First-principles data

| Crystal | Symmetry | Case | measured | Theory | Remark | Result |
|---|---|---|---|---|---|---|
| SnSeN2S | I-4m2, No. 119 | -1% axial strain in the [110] direction | - | DFT (PBEsol) | - | a 3.547 Å; c-axis lattice parameter 12.21 Å; ρ 5.572 g/cc; average nearest-neighbor distance 2.102 Å; min. S–1NN distance 2.489 Å; d_max from S to its first coordination shell 2.526 Å |
| thallium monofluoride | - | ultrathin sheet | - | r2SCAN meta-GGA | doubtful | harmonic mean of the directional hole effective masses 1.147 m₀ |
| Sn2C5Si | R3m, No. 160 | - | - | PW91 | - | DOS within ~0.2 eV of EF 0.072 states/eV per atom |
| Cd3Hg2Te5 | R3m, No. 160 | - | - | AM05 | - | mean atomic volume 35.1 A^3/atom |
| Ba4Sn3PbO12 | Im-3m, No. 229 | - | - | SevenNet-0 (machine-learned potential) | - | longitudinal sound speed in the polycrystalline material 5.597 km/s; aggregate shear-wave velocity VS 3.242 km/s; θD from the mean sound velocity 433.0 K |
| BaCd2Sb2 | P-3m1, No. 164 | in the BaCd2As2 lattice | - | r2SCAN meta-GGA | - | average nearest-neighbor distance 2.876 Å; mean distance d_avg of the 4 nearest atoms from the Sb site 2.799 Å |
| Y2ZnP2Br2 | R3m, No. 160 | - | - | DFT (PBE) | - | mean atomic volume 28.1 A^3/atom |
| WSSe | - | ultrathin sheet | - | DFT-LDA | doubtful | ionization potential (IP) 6.01 eV |
| KZnP | P63/mmc | +1% biaxial strain in the (0001) plane | unstrained KZnP (P63/mmc): a = 4.09, c = 10.14 Å (diffraction) | DFT (PBE) | doubtful | c-axis lattice parameter 10.16 Å; strain perpendicular to the (0001) plane -0.615 % |
| Sc3InGa2N6 | C2, No. 5 | - | - | r2SCAN meta-GGA | - | mean distance d_avg of the 6 nearest atoms from the Ga site 2.181 Å |
| defect chalcopyrite cadmium selenogallate | - | (110)-plane biaxial strain: +1% | - | DFT (PBEsol) | - | harmonic mean of the directional hole effective masses 0.279 m₀; strain energy per atom 0.970 meV atom⁻¹; average in-plane stress (tensile positive) 0.738 GPa |
| L11 NiCu | - | under an applied pressure of 1.5 GPa | - | DFT (PBEsol) | - | mean atomic volume 10.7 A^3/atom |
| LiH2OCl | Cmcm | +1.5% biaxial strain in the (100) plane | - | PBE+D3 | doubtful | harmonic mean of the directional hole effective masses 1.797 m₀ |
| LiNaCo2O4 | C2/m, No. 12 | - | - | RPBE | doubtful | harmonic mean of the directional hole effective masses 4.667 m₀ |
| Si2GeO6 | C2, No. 5 | - | - | rev-vdW-DF2 | - | mean atomic volume 12.7 A^3/atom |
| barium metatitanate | Amm2, No. 38 | (010)-plane biaxial strain: +0.75% | - | DFT (PBEsol) | - | strain energy per atom 1.258 meV atom⁻¹; average in-plane stress (tensile positive) 2.396 GPa |
| Ti2Ru4PtAl3 | R3m, No. 160 | +3% axial strain in the [0001] direction | - | DFT-LDA | - | DOS within ~0.2 eV of EF 0.355 states/eV per atom; strain energy per atom 10.51 meV atom⁻¹; uniaxial stress (tension positive) 8.107 GPa |
| TiSSe | P3m1 | - | - | PBE+D3(BJ) | - | mean atomic volume 19.2 A^3/atom |
| InScN2 | P3m1, No. 156 | - | - | DFT (PBEsol) | doubtful | harmonic mean of the directional hole effective masses 0.584 m₀ |
| LiCaCu4 | Cmmm, No. 65 | +1.5% biaxial strain in (100), no Poisson relaxation | - | DFT (PBE) | - | average nearest-neighbor distance 2.614 Å; min. Cu–1NN distance 2.517 Å; d_max from Cu to its first coordination shell 3.078 Å |
| NaBiF2Br2 | P4mm, No. 99 | (001)-plane biaxial strain: +1% | - | DFT (PBEsol) | - | strain energy per atom 0.788 meV atom⁻¹; average in-plane stress (tensile positive) 0.682 GPa |
| Ba2HgFeS4 | P4/mmm, No. 123 | (110)-plane biaxial strain: +0.5% | - | DFT (PBE) | - | total DOS at the Fermi energy 0.312 states/eV per atom; spin polarization near the Fermi level -79.04 %; maximum local spin moment 2.984 Bohr magnetons |
| ZrTiTa2Si2 | Amm2 | at 6 GPa | - | DFT-LDA | - | mean atomic volume 15.7 A^3/atom |
| sodium bismuth disulfide | R-3m, No. 166 | (0001)-plane biaxial strain: +0.8% | - | PW91 | doubtful | harmonic mean of the directional hole effective masses 0.808 m₀ |